DFT results

| Compound | Symmetry | System | Method | Remark | Result | experiment |
|---|---|---|---|---|---|---|
| D019 Ir3Mo | - | point defect Si(Ir), 1 of 18 replaced | r2SCAN meta-GGA | - | density of states within about 0.4 eV of the Fermi level 0.650 states/eV per atom | - |
| 1T-palladium diselenide | No. 164 | 2D form, thickness of 4 layers | LDA+SOC | - | work function 5.40 eV | PdSe2 (puckered pentagonal layered, Pbca): work function = 4.88 eV (film, 20 layers, Kelvin probe force microscopy) |
| (1 0 0) SnGaAg2Ba surface | No. 129 | 7.1-Å-thick slab | r2SCAN meta-GGA | - | work function 3.47 eV | - |
| Ga3In5TeSe7 | No. 6 | - | RS-DDH | - | computed widest gap near the Fermi level 1.260 eV; computed gap between filled and empty levels 1.260 eV | - |
| Ta4WSe10 | - | Sb substituting for Ta (site 4 of 4) in a sheet, 1 in 8 | r2SCAN+SOC | - | work function 5.42 eV | - |
| Ba4PbAt4 | - | (001) film, about 11 Å thick (on the ordered crystal's own axes), with Br for the outermost At | TASK | - | ionization potential 2.19 eV | - |
| TlBeSbCl6 | No. 143 | 2D form, thickness of 2 layers | rev-vdW-DF2 | doubtful | ionization potential 4.40 eV | - |
| (0 1 0) PtGeS surface | No. 29 | 11.8-Å-thick slab | r2SCAN meta-GGA | - | surface energy 1.47 J/m² | - |